First-principles data

Al6As5Sb (C222), 1 GPa by GFN1-xTB (tight binding) → volume 22.0 Å³/atom
TiMoSi (P-62m) by DFT (r2SCAN) → volume 15.0 Å³/atom
Ba2CoI6 (C2/m) by r2SCAN+rVV10 → volume 38.2 Å³/atom
half-Heusler HfPdSn, under biaxial strain of +2.4% in the (111) plane by PET-OMat-S (machine-learned potential) → volume 22.1 Å³/atom [lab value: unstrained HfPdSn (F-43m): volume 20.83 Å³/atom (diffraction)]
LiCuGa2SeS3 (Cm) by hybrid DFT (HSE06) → volume 20.0 Å³/atom
MgGa2SnN4 (I-42m) by DFT (r2SCAN) → volume 12.6 Å³/atom
AuInPd2Sn (P3m1) by optB88-vdW → volume 20.0 Å³/atom
TiTeS2 (Pmn21) by rVV10 → volume 22.0 Å³/atom